Pd3As (I-4): calculated and measured properties

Density. Calculations give 10.44 g/cm³ with PBE, 10.13 g/cm³ with B3LYP, 11.18 g/cm³ with LDA, 10.8 g/cm³ with HSE06 and 10.69 g/cm³ with r²SCAN. Experiment gives 10.88 g/cm³ (tetragonal, synthetic).

Lattice constant a. Calculations give 10.07 Å with r²SCAN and 9.895 Å with LDA. In the lab it is 9.951 Å (Ni3P type).

Lattice constant c. Calculations give 4.782 Å with LDA and 4.843 Å with r²SCAN. Measurements give 4.822 Å (X-ray diffraction), 4.817 Å (Ni3P type) and 4.83 Å (DO_e).